First-principles data

Cs2LiTbCl6 in Fm-3m | HSE06 (remark: 4f levels left out) | theoretical Eg (direct): 6.37 eV
Sr2NiV11O22 in Pm, no. 6 | HSE06 | theoretical Eg (direct): 1.49 eV
Sr3VO6 in Cmc21, no. 36 | HSE06 | theoretical Eg (direct): 2.32 eV
CuNi3O4 in Cmmm, no. 65 | HSE06 | theoretical Eg (direct): 3.05 eV
CrSnF5 in Immm, no. 71 | HSE06 | theoretical Eg (direct): 3.81 eV | theoretical Eg^SOC: 3.75 eV
CsTl4Cl5 in Immm, no. 71 | HSE06 | theoretical Eg (direct): 3.59 eV | theoretical Eg^SOC: 3.30 eV | theoretical smallest direct gap including spin–orbit coupling (SOC): 3.36 eV
WMoS4 in Amm2, no. 38 | GW (G₀W₀@r2SCAN) | theoretical Eg (direct): 2.11 eV | Z(VBM): 0.75 | QP weight at the CBM: 0.76 | theoretical Eg^SOC: 1.48 eV | theoretical smallest direct gap including spin–orbit coupling (SOC): 1.93 eV; vs expt.: Mo0.5W0.5S2 (alloy, 2H, P63/mmc): smallest direct gap = 1.94 eV (80 K, reflectance spectroscopy); WMoS4 (alloy, P63/mmc): band gap = 1.4 eV (photoluminescence at ambient conditions)
BiIrO4 in P21/c, no. 14 | HSE06 | theoretical Eg (direct): 0.43 eV
N2TeSe2 in C2/m | HSE06 | theoretical Eg (direct): 1.50 eV | theoretical Eg^SOC: 0.77 eV | theoretical smallest direct gap including spin–orbit coupling (SOC): 1.35 eV
SrMg2Bi2 in P-3m1 | GW (G₀W₀@r2SCAN) | theoretical Eg (direct): 1.50 eV | Z(VBM): 0.77 | QP weight at the CBM: 0.79 | theoretical Eg^SOC: 0.93 eV | theoretical smallest direct gap including spin–orbit coupling (SOC): 0.93 eV
Sm2SiAt2 in R-3m, no. 166 | HSE06 (remark: 4f levels left out) | theoretical Eg (direct): 0.67 eV
Na3Er2SbTe6 in C2/m, no. 12 | HSE06 (remark: 4f levels left out) | theoretical Eg (direct): 2.42 eV | theoretical Eg^SOC: 2.19 eV | theoretical smallest direct gap including spin–orbit coupling (SOC): 2.25 eV
CH10Cl3MnNO2 in P21/c | HSE06 | theoretical Eg (direct): 5.66 eV
CsLi2ErI6 in R-3, no. 148 | r2SCAN+rVV10 (remark: 4f levels left out) | theoretical Eg (direct): 3.98 eV | theoretical Eg^SOC: 3.45 eV | theoretical smallest direct gap including spin–orbit coupling (SOC): 3.59 eV
YPTe in Pnma, no. 62 | HSE06 | theoretical Eg (direct): 0.92 eV | theoretical Eg^SOC: 0.36 eV | theoretical smallest direct gap including spin–orbit coupling (SOC): 0.86 eV
LiSrC3O3N3 in C2/c, no. 15 | HSE06 | theoretical Eg (direct): 5.69 eV | theoretical Eg^SOC: 5.69 eV